r2SCAN predicts that AgF3 (space group #178) has a field gradient Vzz (Ag) of -25.3 ×10²¹ V/m² and a field gradient's asymmetry (Ag) of 0.01.

r2SCAN gives LaNi4Zn2 (space group #139) a plasma frequency of 3.86 eV, a rms Fermi velocity of 3.71 ×10⁵ m/s, a resistivity times mean free path of 12.9 ×10⁻¹⁶ Ω m², a lowest plasma frequency of 2.82 eV, a highest plasma frequency of 4.29 eV and a resistivity times mean free path along best axis of 10.6 ×10⁻¹⁶ Ω m².

r²SCAN+rVV10 gives Ba2MnInS5 (space group #36) a mean Bader charge (Ba) of 1.49 e, a mean Bader charge (Mn) of 1.24 e, a mean Bader charge (In) of 1.40 e and a mean Bader charge (S) of -1.12 e.

r²SCAN+U predicts that Li7Mn5O12 (space group P-1) has an electron mass (at 23° from a) of 13 m_e and an electron mass (at 20° from [1−11]) of 25 m_e.

r²SCAN+U+rVV10 gives MnSn2(BO3)2 (space group #12) a bulk modulus of 36 GPa.

r2SCAN predicts that La2Ir2Al (space group #64) has a mean Bader charge (La) of 1.39 e, a mean Bader charge (Ir) of -2.12 e and a mean Bader charge (Al) of 1.47 e.

r²SCAN+rVV10 predicts that C12H10N2O4SZn (space group C2/c) has a mean Bader basin volume (N) of 13.6 Å³, a mean Bader basin volume (H) of 5.9 Å³, a mean Bader basin volume (Zn) of 11.1 Å³, a mean Bader basin volume (C) of 10.5 Å³, a mean Bader basin volume (O) of 17.5 Å³ and a mean Bader basin volume (S) of 3.6 Å³.

r2SCAN predicts that Y3Pd12Sn (space group P4/mmm) has a mean Bader charge (Y) of 1.73 e, a mean Bader charge (Pd) of -0.51 e and a mean Bader charge (Sn) of 0.88 e.

r2SCAN gives Zr8Pd3Ag (space group #123) a volume of 20.4 Å³/atom.

r2SCAN gives GaAsO4 (space group #109) a quadrupole coupling size (As) of 87.3 MHz and a highest NQR line (As) of 43.7 MHz.

r²SCAN+U predicts that Co2P5O16 (space group #13) has a magnetisation of 0.040 T.

r2SCAN gives RbSeF6 (space group #166) an electrons per atom (filled shells, Rb 4p) of 6.0, a band centre from the valence band top (filled shells, Rb 4p) of -8.90 eV, an electrons per atom (filled shells, Se 4p) of 1.4, a band centre from the valence band top (filled shells, Se 4p) of -7.78 eV, an electrons per atom (filled shells, F 2p) of 5.4 and a band centre from the valence band top (filled shells, F 2p) of -4.39 eV.

r²SCAN+U predicts that CaFeO(AsO4) (space group #19) has a net magnetic moment of 0.00 μB/atom.

r²SCAN+rVV10 gives Rb2BeSe2 (space group Ibam) an electron mass (along a) of 0.26 m_e, an electron mass (along b) of 0.27 m_e and an electron mass (along c) of 0.32 m_e.

r2SCAN predicts that SrLaCuGaO5 (space group Cc) has a shear modulus of 55.0 GPa, a Young's modulus of 143 GPa, a Poisson ratio of 0.30, a density of 5.96 g/cm³, a hydrostatic bulk modulus of 120 GPa and a universal anisotropy index of 0.16.

r²SCAN+U gives La4Co3FeO12 (space group #2) an electrons per atom (filled shells, Fe 3d) of 5.6, a band centre from the valence band top (filled shells, Fe 3d) of -5.72 eV, an electrons per atom (filled shells, O 2p) of 4.9 and a band centre from the valence band top (filled shells, O 2p) of -2.64 eV.

r²SCAN+U shifted to the HSE06 gap gives LiCrV(PO4)2(OH)2 (space group #1) a refractive index at 589 nm (at 28° from a) of 1.88, a refractive index at 589 nm (at 9° from c) of 1.92 and a refractive index at 589 nm (at 42° from b) of 2.05.

r2SCAN gives YMgSn3 (space group #57) a states at Fermi level with spin-orbit coupling of 0.43 per eV per atom.

r2SCAN predicts that Ti10NiSb5 (space group #97) has a plasma frequency of 1.95 eV, a rms Fermi velocity of 1.95 ×10⁵ m/s, a resistivity times mean free path of 27.8 ×10⁻¹⁶ Ω m², a lowest plasma frequency of 1.36 eV, a highest plasma frequency of 2.77 eV and a resistivity times mean free path along best axis of 15.4 ×10⁻¹⁶ Ω m².

r2SCAN gives NbRu6Ga5 (space group #65) an interband ε2 (0.5 eV) of 55, an interband ε2 (0.75 eV) of 28, an interband ε2 (1 eV) of 16, an interband ε2 (1.25 eV) of 10, an interband ε2 (1.5 eV) of 10 and an interband ε2 (2 eV) of 12.

r2SCAN gives SmOs4B4 (space group #86) an electrons per atom (filled shells, Sm 5d) of 2.0, a band centre from the Fermi level (filled shells, Sm 5d) of -2.96 eV, an electrons per atom (filled shells, Os 5d) of 6.8, a band centre from the Fermi level (filled shells, Os 5d) of -3.56 eV, an electrons per atom (filled shells, B 2p) of 2.5 and a band centre from the Fermi level (filled shells, B 2p) of -4.81 eV.

r²SCAN+rVV10 gives ZrW2O8 (space group #12) a mean Bader charge (Zr) of 2.79 e, a mean Bader charge (W) of 3.04 e and a mean Bader charge (O) of -1.11 e.

GW (G0W0@r²SCAN) predicts that jacobsite (MnFe2O4) has a computed least direct gap of 1.29 eV, a computed band gap with spin-orbit coupling of 1.30 eV, a distance between the two spins' valence tops of 0.57 eV, a distance between the two spins' conduction bottoms of 2.09 eV, a quasiparticle weight at valence top of 0.67 and a quasiparticle weight at conduction bottom of 0.63. As measured, MnFe2O4 (Fd-3m) has an optical gap of 1.5 eV (nanostructure, 6 nm, diffuse reflectance).

r2SCAN predicts that Ce2TaWN6 (space group #14) has a nearest neighbours (W–N) of 2.01 Å, a nearest neighbours (Ta–N) of 2.06 Å and a nearest neighbours (Ce–N) of 2.36 Å.

r2SCAN predicts that Ba2InZrO6 (space group #123) has an absorption of a small sphere in water (400 to 700 nm) of 1.0 μm²/μm³ and an absorption of a small sphere in water (700 to 1350 nm) of 22 μm²/μm³.

r2SCAN predicts that HfZrPdAg (space group P4mm) has a reflectance (450 nm) of 53 %, a reflectance (550 nm) of 49 %, a reflectance (633 nm) of 52 % and a reflectance (650 nm) of 54 %.

r²SCAN+rVV10 predicts that C10H6Cd2O10 (space group C2/c) has a computed band gap of 3.17 eV.

r2SCAN predicts that Li2SrThF8 (space group #82) has a bulk over shear modulus of 2.64, a longitudinal sound speed of 4.54 km/s, a transverse sound speed of 2.28 km/s, a mean sound speed of 2.55 km/s, a Debye temperature of 319 K and a minimum lattice thermal conductivity of 0.89 W/(m K).

r²SCAN+U predicts that KSrCrF6 (space group #163) has a mean electron effective mass of 26.00 m_e.

HSE06 predicts that Bi7ScTi6O24 (space group #1) has a computed least direct gap of 3.79 eV, a computed band gap with spin-orbit coupling of 3.18 eV and a computed least direct gap with spin-orbit coupling of 3.39 eV.

r2SCAN predicts that Ti3Ni4Si4 (space group Immm) has an absorption of a small sphere in water (400 to 700 nm) of 14 μm²/μm³ and an absorption of a small sphere in water (700 to 1350 nm) of 4.6 μm²/μm³.

r2SCAN predicts that YHgIn2 (space group #123) has a mean Bader basin volume (Y) of 16.8 Å³, a mean Bader basin volume (Hg) of 27.8 Å³ and a mean Bader basin volume (In) of 25.7 Å³.